Formula & Symmetry & Case & Functional & Remark & Result & experiment \\
\hline
TaNbN2 & Imm2 & neutral Ta vacancy, 32-atom cell, from the pure elements & MACE-MPA-0 (machine-learned potential) & - & defect formation energy 2.17 eV & - \\
CaPbTe2 & R-3m & - & PET-OMat-S (machine-learned potential) & - & lowest Γ-point phonon frequency excluding acoustic modes (imaginary reported as negative) 52.45 cm-1 & - \\
NiPtSi & No. 119 & (100) slab, 9.7 Å thick film & PW91 & - & work function Φ 5.08 eV & - \\
Al$_2$Ga$_3$ScN$_6$ & No. 8 & - & GGA-PBEsol & - & polycrystalline shear modulus in the Voigt-Reuss-Hill approximation 85.51 GPa; isotropic Young's modulus in the Voigt–Reuss–Hill (VRH) scheme 221.8 GPa; ν$_{VRH}$ 0.297 & - \\
MoWS$_3$Se & - & 2D form & HSE & - & computed largest gap near E$_F$ 2.135 eV; computed occupied-unoccupied gap 2.135 eV & - \\
dinickel silicide & No. 62 & (001) slab, 3.5 Å thick film & PET-OMat-S (machine-learned potential) & - & specific surface energy 2.02 J m⁻² & - \\
Pb$_2$SO & - & 2D form & HSE06@PBE & - & computed electronic band gap 2.17 eV & - \\
rock-salt lead selenide & - & neutral missing Pb atom, cell size N$_{atoms}$ = 32 & AM05 & doubtful & net spin magnetic moment per cell 0.479 μB; largest local magnetic moment (spin contribution) 0.021 μB & - \\
reidite (zirconium silicate) & No. 88 & N incorporated on the O sublattice, doped with 12.5% nitrogen & GGA-PBEsol & - & net spin magnetic moment per cell 1 μB; largest local magnetic moment (spin contribution) 0.488 μB & - \\
polar orthorhombic hafnium oxide & No. 29 & (100) slab, 10.5 Å thick film & HSE03 & - & ionization potential 7.99 eV & - \\
Sn$_2$Hf$_2$Se$_3$STe$_4$ & - & 2D form & PET-OMat-S (machine-learned potential) & - & formation enthalpy -0.61 eV atom⁻¹ & - \\
SnTiZrSe$_6$ & No. 8 & 2D form, 2-layer-thick film & DFT-LDA & - & electronic density of states near the Fermi level (within about 0.2 eV) 0.187 states/eV per atom & - \\
BaCd2CTe & P3m1 & (11-20) surface, 8.8 Å film & HSE & - & conduction band minimum below the vacuum level 2.99 eV & - \\
Cd$_4$MgSe$_3$Te$_2$ & No. 8 & Li incorporated on the Cd sublattice (site 4 of 4), 1 out of 12 & r²SCAN & doubtful: it includes the strain energy of another functional's geometry & ΔE$_{sub}$ -0.13 eV & - \\
W$_3$TaC$_4$ & No. 25 & Se incorporated on the C sublattice (next to 2 Ta and 4 W), 1 out of 16 & r2SCAN+rVV10 & - & electronic density of states near the Fermi level (within about 0.4 eV) 0.232 states/eV per atom & - \\
orthorhombic magnesium silicon nitride & No. 33 & (100) slab, 13.3 Å thick film & HSE06@PBE & - & computed electronic band gap 3.49 eV & bulk MgSiN2 (wurtzite-type superstructure, orthorhombic, Pna21): band gap = 5.6 eV (powder, X-ray absorption and emission spectroscopy) \\